DFT results

crystal & space group & case & theory & remark & result & lab value \\
\hline
tetragonal HfZr$_2$NbO$_8$ & P$\bar{4}$m2 & +2% uniaxial deformation along [100] & DFT-PBEsol & - & volume 10.9 Å³ per atom & - \\
1T-chromium ditelluride & P$\bar{3}$m1 & - & r²SCAN+rVV10 & - & density of states at the Fermi level 0.452 states/eV per atom; mean Fermi velocity 6.036 10⁵ m/s; spin polarisation near the Fermi level 26.67 %; largest spin moment on one atom 3.107 μB & - \\
hexagonal indium(II) sulfide (InS) & P$\bar{6}$m2 & lattice fixed to that of InSe & HSE06@PBE & - & theoretical band gap 1.03 eV & unstrained InS (orthorhombic, Pnnm): band gap 2.11 eV (single crystal, 10 K, optical absorption) \\
YSc3AlN5 & Cm & - & DFT-PBEsol & - & energy of formation -1.79 eV per atom & - \\
rhombohedral AgCuCl$_2$ & R3m & pressure: 1.5 GPa & DFT-PBE & - & volume 22.3 Å³ per atom & - \\
tetragonal potassium antimony hexafluoride & P4$_2$/mcm & pressure: 2.5 GPa & DFT-PBEsol & doubtful & hole mass (harmonic mean over directions) 5.385 m_e & - \\
tetragonal CsTi$_2$CP & P4mm & - & DFT-PBEsol & - & volume 23.8 Å³ per atom & - \\
GeSi3O8 & C2 & -0.5% uniaxial strain along [010] & optB88-vdW & - & hole mass (harmonic mean over directions) 2.444 m_e; energy relative to the unstrained cell 0.065 meV/atom; uniaxial stress, positive in tension -0.248 GPa & - \\
tetragonal Sc$_2$O$_2$Se & I4/mmm & pressure: 3 GPa & DFT-PBEsol & - & change in volume -2.676 % & - \\
tetragonal Sr$_3$HfSn$_2$O$_9$ & P4/mmm & - & DFT-r2SCAN & - & energy of formation -2.90 eV per atom & - \\
monoclinic ordered Ge$_{0.1875}$Si$_{0.8125}$ & Cm & -2% uniaxial deformation along [100] & DFT-PBE & - & lattice constant a 25.11 Å; lattice constant b 3.923 Å; lattice constant c 6.783 Å; density 2.908 g/cm³; mean distance to the nearest neighbour 2.362 Å; shortest distance from Si to its first shell of neighbours 2.346 Å & - \\
monoclinic IrPt$_3$Ni$_4$Si$_8$ & Pm & - & DFT-PBEsol & - & lattice constant a 7.828 Å; lattice constant b 3.487 Å; lattice constant c 7.852 Å; density 9.621 g/cm³; mean distance to the nearest neighbour 2.328 Å; β of the conventional cell 95.09 ° & - \\